Computed values

AgCuS (Cmcm); MACE-MPA-0 (machine-learned potential); V/N: 20 A^3/atom; vs experimental value: volume 18.00 Å³/atom (diffraction)
HgPb3Se4 (P-43m); PET-OMAD-S (machine-learned potential); formation energy: -0.2 eV per atom
ordered Cd0.25Hg0.25Zn0.5Se (P3m1), at 4 gigapascals; Stillinger-Weber (force field); lowest ω_opt(Γ) (< 0 if imaginary): 43.53 cm-1
ordered Hg0.5Zn0.5Te0.25S0.75 (Cm); optPBE-vdW; lowest ω_opt(Γ) (< 0 if imaginary): 16.73 cm-1
ordered Ge0.2Si0.8 (I-4m2); PET-OMat-S (machine-learned potential); lowest ω_opt(Γ) (< 0 if imaginary): 86.88 cm-1
YRhC2 (C2); hybrid DFT (HSE06); V/N: 13 A^3/atom
ordered Hf0.5Zr0.25Ti0.25O2 (Cmm2); DD-RSH-CAM; calculated direct band gap: 5.615 eV
ScAlN2 (P4/mmm), +0.8% biaxial strain in the (001) plane; DFT (r2SCAN); elastic strain energy: 1.660 meV/atom; half-trace of the in-plane stress tensor (compression negative): 3.516 GPa